Q: What does GGA-PBE give for tetragonal K₃Cd₂Cl₇ [I4/mmm, #139]?
A: The average volume per atom is 30.1 Å3/atom.

Task: estimate the PET-OMat-S (machine-learned potential) result for Ta2V3CN4 [P3m1] (+1.2% biaxial strain in the (10-10) plane).
Answer: average volume per atom 9.9 Å3/atom

Task: estimate the r²SCAN result for WMo3Si8 [C2/m] (-0.8% biaxial strain in the (001) plane).
Answer: average volume per atom 13.2 Å3/atom

Q: What does GGA-PBEsol give for tetragonal C₃Si [P4̄m2, #115]?
A: The average volume per atom is 7.9 Å3/atom.

Task: estimate the GGA-PBE result for trigonal Li₂PbMgP₂O₈ [P3̄, #147].
Answer: average volume per atom 11.2 Å3/atom

Task: estimate the GGA-PBEsol result for rutile WO₂ [P4₂/mnm, #136] (-2% isotropic strain within the (110) plane).
Answer: average volume per atom 10.5 Å3/atom
In the lab, unstrained WO2 (P21/c) shows a volume of 11.09 Å³/atom (diffraction).

Q: What does SevenNet-0 (machine-learned potential) give for tetragonal PrAlSn [I4₁md, #109] (+3% isotropic strain within the (001) plane)?
A: The average volume per atom is 27.0 Å3/atom.

Task: estimate the GGA-PBE result for orthorhombic ZnSnO₂ [Imma, #74] (external pressure of 6 GPa).
Answer: average volume per atom 15.2 Å3/atom

Q: What does LDA give for cubic Ni [Fm3̄m, #225]?
A: The average volume per atom is 10.0 Å3/atom.
When Ni (Fm-3m) is measured, the volume is 10.94 Å³/atom (293 K, diffraction).

Task: estimate the GGA-PBE result for monoclinic Mo₂Ru₃Co [Cm, #8] (uniaxially strained by +1.6% along [010]).
Answer: average volume per atom 14.0 Å3/atom

Q: What does SevenNet-l3i5 (machine-learned potential) give for tetragonal SrFeCO₂ [P4/mmm, #123] (+1.2% isotropic strain within the (100) plane)?
A: The average volume per atom is 12.2 Å3/atom.

Task: estimate the GGA-PBE result for orthorhombic BaTiO₃ [C222₁, #20].
Answer: average volume per atom 13.8 Å3/atom
Experimentally, BaTiO3 (R3m) has a volume of 12.84 Å³/atom (diffraction).

Task: estimate the LDA result for rhombohedral Nb₂CN [R3̄m, #166] (+1.2% isotropic strain within the (0001) plane).
Answer: average volume per atom 10.7 Å3/atom

Task: estimate the GGA-PBE result for orthorhombic CuTlAl [Fmmm, #69].
Answer: average volume per atom 20.9 Å3/atom

Q: What does vdW-DF-cx give for tetragonal Cd₂HgSe₃ [I4̄m2, #119]?
A: The average volume per atom is 29.5 Å3/atom.

Task: estimate the rSCAN result for cubic LiRhAl₂ [Fm3̄m, #225].
Answer: average volume per atom 13.5 Å3/atom
Experiment gives it a volume of 13.35 Å³/atom (diffraction).

Task: estimate the rev-vdW-DF2 result for PtReSe4 [P3m1].
Answer: average volume per atom 21.6 Å3/atom

Task: estimate the BLYP result for tetragonal Sc₄InN₅ [I4/mmm, #139].
Answer: average volume per atom 12.2 Å3/atom

Task: estimate the SevenNet-0 (machine-learned potential) result for tetragonal PbSrHf₂O₆ [P4mm, #99].
Answer: average volume per atom 14.4 Å3/atom

Q: What does PBE+D3(BJ) give for trigonal TaWS₂Se₂ [P3m1, #156]?
A: The average volume per atom is 19.3 Å3/atom.

Q: What does optB88-vdW give for rhombohedral InSbSTe₂ [R3m, #160]?
A: The average volume per atom is 30.5 Å3/atom.

Task: estimate the MACE-MPA-0 (machine-learned potential) result for orthorhombic Nb₂TiVO₈ [Pmmm, #47].
Answer: average volume per atom 11.6 Å3/atom

Task: estimate the MACE-MPA-0 (machine-learned potential) result for tetragonal Ta₄AsBr [P4mm, #99].
Answer: average volume per atom 22.0 Å3/atom

Q: What does MACE-MPA-0 (machine-learned potential) give for tetragonal CaRu₂Ge₂ [I4/mmm, #139]?
A: The average volume per atom is 18.9 Å3/atom.

Task: estimate the GGA-PBE result for trigonal CrMoN₂ [P3̄m1, #164] (remark: doubtful).
Answer: average volume per atom 9.1 Å3/atom

Task: estimate the r²SCAN result for KBiZr2O6 [I-42m].
Answer: average volume per atom 13.7 Å3/atom

Q: What does PET-MAD-S 1.6+D3(BJ) (machine-learned potential) give for 1T-HfSe2 [P-3m1] (+0.8% uniaxial strain along [11-20])?
A: The average volume per atom is 25.2 Å3/atom.

Q: What does SevenNet-0 (machine-learned potential) give for CsTlPb2F6 [R3]?
A: The average volume per atom is 22.5 Å3/atom.

Q: What does PET-OMat-S+D3(BJ) (machine-learned potential) give for trigonal HfSnSSe₃ [P3m1, #156]?
A: The average volume per atom is 24.2 Å3/atom.

Q: What does LDA give for Ti2NbVO8 [Pmmm]?
A: The average volume per atom is 10.3 Å3/atom.

Q: What does LDA give for rhombohedral LaAgO₂ [R3̄m, #166] (uniaxially strained by +2% along [0001])?
A: The average volume per atom is 18.8 Å3/atom.

Q: What does r²SCAN give for monoclinic LiAgF₄ [P2₁/c, #14]?
A: The average volume per atom is 12.9 Å3/atom.